Simulation summary

Rh₄In₃Sn [I4/mmm] by DFT (r2SCAN) → imaginary part of the dielectric constant due to interband transitions at 0.5 eV 24, imaginary part of the dielectric constant due to interband transitions at 0.75 eV 14, imaginary part of the dielectric constant due to interband transitions at 1 eV 14, imaginary part of the dielectric constant due to interband transitions at 1.25 eV 13, imaginary part of the dielectric constant due to interband transitions at 1.5 eV 12, imaginary part of the dielectric constant due to interband transitions at 2 eV 14
C₁₀H₁₀LiNO₃ [C2] by r2SCAN+rVV10 shifted to the HSE06 gap → RI at 589 nm (31° from the c axis) 1.70, real part of the refractive index for E ∥ b at 589 nm 1.95, index of refraction at 589 nm along a principal axis tilted 54° from a 2.02
NH₄Zn(NH₃)PO₄ [P2₁/c] by r2SCAN+rVV10 → formation enthalpy -1.19 eV/atom
LaYRh₂Ge₄ [Immm] by DFT (r2SCAN) → electric field gradient Vzz at Rh -6.97 ×10²¹ V/m², Rh-site field-gradient asymmetry parameter 0.72
AgCu₃S₂ [Ibam] by DFT (r2SCAN) → bulk-to-shear modulus ratio 9.37, compressional wave velocity 3.53 km/s, shear sound velocity 1.08 km/s, average elastic wave velocity vm 1.23 km/s, Debye temperature TD 137 K, minimal lattice thermal conductivity (k_min) 0.44 W m-1 K-1
Ca₄SnSb [P4/mmm] by DFT (r2SCAN) → avg. Bader charge (Ca) 1.33 e, avg. Bader charge (Sn) -2.89 e, avg. Bader charge (Sb) -2.42 e
Mg₂AuZn [P4/mmm] by DFT (r2SCAN) → imaginary part of the dielectric constant due to interband transitions at 0.5 eV 47, imaginary part of the dielectric constant due to interband transitions at 0.75 eV 62, imaginary part of the dielectric constant due to interband transitions at 1 eV 55, imaginary part of the dielectric constant due to interband transitions at 1.25 eV 62, imaginary part of the dielectric constant due to interband transitions at 1.5 eV 28, imaginary part of the dielectric constant due to interband transitions at 2 eV 11
Mn₃Cr₃Sn₂O₁₆ [Cm] by r2SCAN+U → Curie temperature 57 K, T_ord (mean field) 192 K, Weiss constant θ 156 K, width of the magnon spectrum 83 meV
Pd5Cu5B2 [F-43m] by DFT (r2SCAN) → average volume per atom 12.1 Å3/atom [measured: volume 12.15 Å³/atom (293 K, diffraction)]
bcc lanthanum by DFT (r2SCAN) → imaginary part of the dielectric constant due to interband transitions at 0.5 eV 92, imaginary part of the dielectric constant due to interband transitions at 0.75 eV 88, imaginary part of the dielectric constant due to interband transitions at 1 eV 42, imaginary part of the dielectric constant due to interband transitions at 1.25 eV 24, imaginary part of the dielectric constant due to interband transitions at 1.5 eV 21, imaginary part of the dielectric constant due to interband transitions at 2 eV 21
NbV₂Au₂ [I4/mmm] by DFT (r2SCAN) → CIELAB lightness L* 81, a* value 0.00, colour coordinate b* -1, chroma (C*ab) 1
Ti6FeTe2 [P-62m] by DFT (r2SCAN) → logarithmic derivative of the magnetic moment with respect to volume 4.70, K 118 GPa
SrZrCl₆ [R3̄] by r2SCAN+rVV10 shifted to the HSE06 gap → refractive index in the long-wavelength limit 1.82, electronic contribution to the dielectric constant 3.33, real part of the complex refractive index at 589 nm 1.87, Δn(λ → ∞) 0.001, Δn at 589 nm 0.001, Abbe number 26
VMo₃P₂ [Immm] by DFT (r2SCAN) → partial DOS of V 3d states at EF per eV and V atom 0.71, partial DOS of Mo 4d states at EF per eV and Mo atom 0.64, partial DOS of P 3p states at EF per eV and P atom 0.056
CeRh2Si2 [I4/mmm] by DFT (r2SCAN) → shear modulus 93.0 GPa, modulus of elasticity 228 GPa, lateral contraction ratio ν 0.22, mass per unit volume 7.91 g cm⁻³, K 137 GPa, universal elastic anisotropy index 0.33 [measured: bulk modulus 139 GPa (295 K, X-ray powder diffraction to 13 GPa)]
CsLiPb₂Br₆ [R3] by r2SCAN+rVV10 shifted to the HSE06 gap → threshold energy for direct absorption of 1 per micrometer 3.46 eV, theoretical optical absorption onset relative to Eg 0.09 eV, threshold energy for direct absorption of 10 per micrometer 3.79 eV, coefficient of direct absorption for 589 nm light 0.00 per μm, maximum theoretical PV efficiency for a 0.5-micrometer-thick absorber (direct absorption only) 1.5 %